[r²SCAN] CoFe3Si8 (space group C2/m): ΔHf = -0.27 eV per atom
[r²SCAN] AlPtHo (space group P-62m): ΔHf = -1.25 eV per atom
[r²SCAN] AlCuSrSi2S7 (space group P31): ΔHf = -1.08 eV per atom
[GGA-PBEsol] BeTa6Ge2 (space group P-62m): ΔHf = -0.28 eV per atom
[r²SCAN] WTi3O (space group Pm-3m): ΔHf = -1.07 eV per atom
[r²SCAN] AlZnMgNaS4 (space group P-42c): ΔHf = -1.33 eV per atom
[r²SCAN+rVV10] c-BN: ΔHf = -1.37 eV per atom; vs measured: formation enthalpy = -266.9 kJ/mol (powder, 298.15 K, fluorine bomb calorimetry)
[r²SCAN] ordered Sn0.875Ge0.125O2 (space group Immm): ΔHf = -1.84 eV per atom
[r²SCAN] Ta2BiY2TlO12 (space group P2/c): ΔHf = -2.65 eV per atom
[r²SCAN] BePtTa (space group Pnma): ΔHf = -0.66 eV per atom
[r²SCAN] GaBiGe7O18 (space group P-421m): ΔHf = -1.69 eV per atom
[r²SCAN+rVV10] Ta3CN2 (space group P-62m): ΔHf = -1.07 eV per atom